compound; symmetry; case; theory; mean atomic volume [A^3/atom]; lab value
BiLaO4Zn; #14; no spin; r²SCAN+rVV10; 15.5; -
MgO3Si; #12; -; r2SCAN; 9.9; MgO3Si (Pbca): volume = 10.40 Å³/atom (diffraction)